Computed values

| Compound | Space group | Case | Method | Mean atomic volume [Å3/atom] | experiment |
|---|---|---|---|---|---|
| ordered Ta0.125Nb0.875N | Pmm2 | - | CHGNet 0.3.0 (machine-learned potential) | 11 | - |
| Li5SbO | F-43m | - | PET-OMat-S (machine-learned potential) | 17 | - |
| SrCu2Ga | R-3m | - | r2SCAN | 21 | volume 20.96 Å³/atom (diffraction) |
| ScGaSb2 | C2221 | - | PET-OMat-S (machine-learned potential) | 24 | - |
| FePdAgIn | F-43m | - | PBE | 17 | - |
| NbAs | I41md | - | SCAN | 17 | volume 17.39 Å³/atom (diffraction) |
| ordered Cd0.5Zn0.5S0.5Se0.5 | R3m | - | PBEsol+U | 23 | - |
| HfWO4 | Pc | +1.6% biaxial strain in the (010) plane | PBE | 11 | - |
| BaTiS3 | Amm2 | - | MACE-MPA-0 (machine-learned potential) | 23 | BaTiS3 (P63/mmc): volume 22.92 Å³/atom (diffraction) |
| brookite TiO2 | Pbca | - | LDA | 10 | volume 10.72 Å³/atom (diffraction) |
| PtS | P42/mmc | -3% biaxial strain in the (100) plane | MACE-MPA-0 (machine-learned potential) | 19 | unstrained PtS (P42/mmc): volume 18.36 Å³/atom (diffraction) |
| ordered Si0.5Sn0.5 | P63/mmc | - | PBEsol | 22 | - |